First-principles data

[rVV10] EuTiO3 (Pm-3m): spin contribution to the Eu magnetic moment = 6.60 μB
[RPBE] cubic BN (remark: without LO-TO splitting): top zone-centre optical mode = 1012 cm⁻¹; vs observed: highest zone-centre phonon 1055 cm⁻¹ (zinc blende, UV Raman)